| Formula | Space group | Case | Method | V/N [Å^3/atom] | expt. |
|---|---|---|---|---|---|
| ZrRu₆P₄ | P6̄m2 | - | PBEsol | 13 | - |
| Ga2NAs | P3m1 | - | LDA | 16 | - |
| Ga4As3P | Cm | - | PET-OMAD-S (machine-learned potential) | 22 | - |
| ScInAl₂N₄ | P4̄m2 | at 5 GPa | HSE06 | 12 | - |
| ZrSe₅ | Cmcm | -0.8% uniaxial strain along [001] | r²SCAN+D3(BJ) | 26 | - |
| CaZnSe2 | R-3m | - | r2SCAN | 22 | - |
| Nb₆V₄CrFe | C2/m | - | PBEsol | 15 | - |
| BaSrGa₂Al₂ | P4mm | - | BEEF-vdW | 27 | - |
| trigonal BaSi₂ | - | - | TM | 24 | volume 25.20 Å³/atom (diffraction) |
| TiPd₂ | I4/mmm | - | AM05 | 15 | - |
| Nb6IrNi | Pm-3 | - | rev-vdW-DF2 | 17 | - |
| Sc₂HfRu₃Si₃ | Amm2 | - | HSE06 | 15 | - |
| Cd₃In₂GaSb₃S₃ | Cm | - | PBEsol | 29 | - |
| FeGa | P6/mmm | - | vdW-DF-cx | 15 | FeGa (R-3m): volume 13.33 Å³/atom (diffraction) |
| CsVOBrCl3 | P1 | +1% biaxial strain in the (100) plane | PBEsol | 28 | - |
| SiNH₆F | R3m | - | PET-OMAD-S+D3(BJ) (machine-learned potential) | 10 | - |
| HfSi₃CGe₃ | Pmm2 | - | mBEEF | 19 | - |
| W₂Mo₂Ge₃Si₅ | P4mm | - | HSEsol | 14 | - |
| ZrNi6Al | P4/mmm | at 8 GPa | r2SCAN | 11 | - |
| CuAu-ordered GaAlN₂ | - | at 16 GPa | PET-OMAD-S (machine-learned potential) | 10 | - |
| InGaAs₂O₈ | C2 | - | LDA | 14 | - |
| RbHI₂ | I4/mcm | - | sX-LDA | 34 | - |
| MnFeB₂ | Amm2 | +4.5% biaxial strain in the (001) plane | LDA | 8 | - |
| MoP₂ | Cmc2₁ | +2% biaxial strain in the (100) plane | r2SCAN | 15 | - |
| NbRhCo4 | F-43m | - | PET-OMat-S (machine-learned potential) | 12 | - |
| W₂RuCu | Cmmm | - | HSE06 | 14 | - |
| RhPt | P4/mmm | - | PBEsol | 14 | - |
| MgZrPdZn | F-43m | - | MS2 | 17 | - |
| Cs₂TiF₄Cl₂ | C2/m | at 3 GPa | PET-OMat-S (machine-learned potential) | 21 | - |
| tetragonal MoO₂ | - | - | MACE-MPA-0 (machine-learned potential) | 12 | volume 11.02 Å³/atom (diffraction) |
| SiGeO₄ | Cc | - | LDA | 14 | - |
| TaNb3AsN3 | Pmm2 | - | OFR2 | 12 | - |